Q: What does r²SCAN give for the τ-Co20Al3B6(111) surface?
A: The surface energy γ is 2.28 J/m2.

Task: estimate the the RPA on formation and cohesion (on r2SCAN's orbitals) result for monoclinic zirconium nitride fluoride [P21/c].
Answer: cohesive energy in the random-phase approximation 6.46 eV/atom

Task: estimate the r²SCAN result for tetragonal Li2InAlS4 [I-4].
Answer: shear modulus G 21 GPa and tensile modulus 54 GPa

Q: What does r²SCAN give for tetragonal La2Co2O3Te2 [I4/mmm]?
A: The bulk modulus is 79 GPa.

Q: What does r²SCAN give for the (110) surface of Ag2GaAlS4 [I-4]?
A: The surface energy γ is 0.52 J/m2.

Q: What does r²SCAN give for triclinic CuNiSe2 [P-1]?
A: The atomic volume is 18.0 Å3/atom.

Q: What does r²SCAN give for tetragonal Ta4Fe4Si7 [I4/mmm]?
A: The enthalpy of formation is -0.47 eV/atom.

Q: What does r²SCAN give for orthorhombic Zn3MoN4 [Pmn21]?
A: The shear modulus G is 64 GPa and the tensile modulus is 170 GPa.

Q: What does AFQMC on cohesion (against r2SCAN+rVV10) give for chalcopyrite lithium indium telluride?
A: The AFQMC correction to E_coh is -0.06 eV/atom.

Task: estimate the r²SCAN result for orthorhombic K2LiFeO3 [Cmme].
Answer: crystallographic density D_x 3.08 g cm⁻³, energy above the convex hull of competing phases 40 meV per atom and energy of cohesion 4.08 eV/atom

Experimentally, MnSnO3 (perovskite, Pnma) has a bulk modulus of 196 GPa (high-pressure phase, extrapolated to zero pressure, diamond-anvil powder XRD).
Task: estimate the r²SCAN result for ilmenite-type manganese metastannate.
Answer: bulk modulus 161 GPa

Q: What does r²SCAN give for the (112) surface of NbAs [I41md]?
A: The surface energy γ is 1.92 J/m2.

Q: What does HSE give for CaAl2Si2-type BaMg2As2?
A: The calculated smallest direct gap is 2.21 eV and the calculated band gap with SOC is 1.57 eV.

Q: What does r²SCAN give for orthorhombic FePt5 [Cmmm]?
A: The shear modulus G is 90 GPa and the tensile modulus is 242 GPa.

Q: What does r²SCAN give for the trigonal LaAlSi2(10-13) surface [P-3m1]?
A: The surface energy γ is 0.92 J/m2.

In experiments on CdS (F-43m), the formation enthalpy is -148 kJ/mol (give or take 0.022, at 298 K, by oxide melt solution calorimetry).
Task: estimate the r²SCAN result for zinc-blende CdS [F-43m].
Answer: enthalpy of formation -0.81 eV/atom

Q: What does r²SCAN give for the tetragonal Cu2Au5(001) surface [I4/mmm]?
A: The vacuum work function is 4.97 eV.

Task: estimate the r2SCAN+U result for Cr2SiO4 [Fddd].
Answer: magnetization M 0.00 Bohr magnetons per atom

Task: estimate the G0W0 from r2SCAN (with r2SCAN's spin-orbit coupling added) result for RuAsTe [P21/c].
Answer: calculated E_g^dir (G0W0+SOC) 0.96 eV and calculated G0W0+SOC direct–fundamental gap difference 0.40 eV

Q: What does Boltzmann equation in r2SCAN give for cubic ThPd3 [Pm-3m] (temperature: 300) (remark: without scattering by electrons; metallic, and in good metals electrons carry most of the heat; the lattice part leaves out scattering by electrons, so may be too high)?
A: The average κ_L at room temperature (BTE, r2SCAN) is 4.61 W m⁻¹ K⁻¹, the lattice contribution to the thermal conductivity along the least conducting axis at room temperature, calculated by solving the BTE with the r²SCAN functional is 4.61 W m⁻¹ K⁻¹ and the ratio of κ_L in the most conductive direction to that in the least conductive at room temperature (Boltzmann transport, r²SCAN) is 1.00.

Task: estimate the r²SCAN result for the tetragonal HfVSi(111) surface [P4/nmm].
Answer: vacuum work function 4.41 eV

Task: estimate the AFQMC on cohesion (against r2SCAN) result for tetragonal Na2HgSe2 [I4/mmm].
Answer: AFQMC correction to E_coh 0.05 eV/atom

Task: estimate the derived from DFT (r2SCAN) result for monoclinic Mg4CdO5 [C2/m].
Answer: energy gap E_g of the r²SCAN calculation used as input to G₀W₀ 3.53 eV

Task: estimate the r²SCAN result for orthorhombic TiFeGe [Ima2] (spin-restricted).
Answer: enthalpy of formation -0.39 eV/atom

Q: What does r²SCAN give for the tetragonal LaTi2Rh2(103) surface [I4/mmm]?
A: The vacuum work function is 3.31 eV.

Q: What does r²SCAN give for triclinic KZn2(HPO4)(PO4) [P-1]?
A: The enthalpy of formation is -2.14 eV/atom.

Q: What does r²SCAN give for HfTa2AlC2 [P63/mmc]?
A: The enthalpy of formation is -0.77 eV/atom.

Task: estimate the r2SCAN+DMFT at 600 K with a fixed double counting result for B2 FeCo [Pm-3m] (double counting: fixed, bands: r2scan, kelvin: 600).
Answer: relative DMFT spectral weight of the magnetic ions at the poorer gap edge (taken as 0 for no gap or a gap set by a wide band) 0.00 % and DMFT average long-lived local moment per Fe atom 2.37 μ_B

Task: estimate the r2SCAN+rVV10 result for trigonal Cd2MnTe3 [P3m1].
Answer: bulk modulus 42 GPa

Task: estimate the AFQMC on the volume (with the RPA's size correction) result for triclinic BaBS3 [P1].
Answer: B_0 (AFQMC) 28.7 GPa, V_0 (AFQMC) 24.88 Å3/atom and AFQMC volume correction -0.6 %

Task: estimate the r²SCAN result for Ga2Si2O7 [C2/m].
Answer: magnetization M 0.00 Bohr magnetons per atom

Q: What does r2SCAN+rVV10 give for tetragonal Mg2SeS [P-4m2]?
A: The magnetization M is 0.00 Bohr magnetons per atom.